Compound, Space group, Case, Method, Remark, Result, experiment
Li2TlICl2, No. 121, -, HISS, -, electron band mass 0.55 m_0, -
terbium iron silicide TbFe2Si2, No. 139, -, PBEsol, not the ground state, density of states within about 0.4 eV of the Fermi energy 1.799 states/eV per atom; spin polarization ratio near the Fermi energy -56.70 %; maximum atom-resolved spin moment 5.968 Bohr magnetons, -
intermetallic Y4PtAl3, No. 25, "Ga substituting for Pt (GaPt), 1-in-4 replacement", PET-MAD-S 1.6 (machine-learned potential), -, substitution energy E_sub 1.19 eV, -
FrAsH, C2/m, "(010) surface, 11.5 Å film", r2SCAN, -, electron affinity (EA) 1.54 eV, -
intermetallic Co2Pd2Ni, No. 107, -, PBEsol, -, minimum optical phonon frequency ω_min at the Γ point (imaginary modes negative) 107.4 cm⁻¹, -
Rb4NaAgLi2Te4, No. 121, -, r2SCAN, -, electron band mass 0.23 m_0, -
intermetallic VW2, No. 139, -, vdW-DF-cx, -, density of states within about 0.2 eV of the Fermi energy 0.450 states/eV per atom; Fermi-surface average of vF 6.896 10⁵ m/s, -
intermetallic MgTiAu4, No. 123, "(110) surface, 4.8 Å slab", MS1, doubtful: it includes the strain energy of another functional's geometry, γ_surf 1.10 J/m2, -
MgNiP, P63/mmc, "S substituting for P, 1 in 8", PBEsol, -, density of states within about 0.4 eV of the Fermi energy 0.442 states/eV per atom, -
Ba4PbAt4, -, "slab cut parallel to the (001) plane, roughly 11 angstroms thick, using the ordered phase's crystallographic axes, outermost astatine atoms replaced by bromine", HSE06, -, calculated lowest direct bandgap 0.986 eV, -
Pb2Ti4O9F2, C2/m, "neutral Ti vacancy (next to 1 F and 5 O), 34-atom cell, from the pure elements", r2SCAN+rVV10, -, E_form 15.15 eV, -
intermetallic Ba4SnPbBi5, No. 6, -, PBEsol, -, bulk modulus 35 GPa, -
Ti3AsN, Cmcm, "neutral N-on-As antisite, 30-atom cell", HSE06, -, density of states within about 0.4 eV of the Fermi energy 0.335 states/eV per atom, -
hafnium nitride HfN, No. 194, -, PET-MAD-S 1.6 (machine-learned potential), -, atomic volume 11.5 Å3/atom, HfN (Fm-3m): volume = 11.53 Å³/atom (diffraction)
Ti2Sn, P63/mmc, "Lu substituting for Sn, 1 in 12", HSE06, -, substitution energy E_sub 2.57 eV, -
lithium strontium phosphide LiSrP, No. 187, -, r2SCAN+D4+SOC, -, atomic volume 22.3 Å3/atom, -
scandium tantalum sulfide ScTaS4, No. 10, "isolated sheet, 2-layer-thick film", rev-vdW-DF2, -, ionization potential 6.19 eV, -
MgCd7Te8, Cm, "S substituting for Te (site 3 of 8), 1 in 24", PBEsol, -, substitution energy E_sub -0.32 eV, -
cobalt copper sulfide Co3CuS8, No. 148, -, r2SCAN, -, density of states within about 0.4 eV of the Fermi energy 0.562 states/eV per atom, -
intermetallic Co4AgAl5, No. 123, "(110) surface, 8.0 Å slab", PBEsol, -, density of states within about 0.2 eV of the Fermi energy 0.620 states/eV per atom, -
lithium bismuth selenide LiBiSe, No. 11, -, PBEsol, -, atomic volume 26.4 Å3/atom, -
Zn6Se5Te, No. 157, "(10-10) surface, 6.0 Å slab", r2SCAN, -, calculated band gap 2.75 eV, -
SnGe5, P21/m, "(010) surface, 8.2 Å film, hydrogen-capped", vdW-DF2, -, electron affinity (EA) 4.16 eV, -
WSe6ICl6, No. 2, "S substituting for Se (SSe) (site 3 of 3), 1-in-12 replacement", SOGGA, -, density of states within about 0.4 eV of the Fermi energy 0.555 states/eV per atom, -
barium zinc germanide Ba4Zn3Ge, No. 25, -, HSE06, -, density of states within about 0.4 eV of the Fermi energy 0.763 states/eV per atom, -
intermetallic MgYPdAu, No. 216, -, r2SCAN+SOC, -, density of states within about 0.2 eV of the Fermi energy 0.507 states/eV per atom; Fermi-surface average of vF 6.960 10⁵ m/s, -
yttrium niobium nitride YNbN2, No. 194, "Ta substituting for Nb (TaNb), 1-in-8 replacement", AM05, -, density of states within about 0.4 eV of the Fermi energy 0.032 states/eV per atom, -
Mn2Au4Pd3, C2/m, -, r2SCAN, not the ground state, Mn–neighbour distance averaged over the 12 closest atoms 2.831 angstrom, -
indium gallium telluride InGaTe2, -, "neutral vacant Ga site (VGa) in a sheet, 36 atoms/cell", HSE06, -, calculated largest gap near EF 1.288 eV; calculated electronic gap between occupied and empty levels 0.000 eV, -
intermetallic Ta5Mo4Pt, No. 123, -, PET-OMAD-S (machine-learned potential), -, minimum optical phonon frequency ω_min at the Γ point (imaginary modes negative) 41.63 cm⁻¹, -
intermetallic PtAg2Cu3, No. 47, "Cd substituting for Ag (CdAg), 1-in-12 replacement", WC, -, density of states within about 0.4 eV of the Fermi energy 0.338 states/eV per atom, -
V4Mo5, C2/m, -, vdW-DF2, -, atomic volume 15.5 Å3/atom, -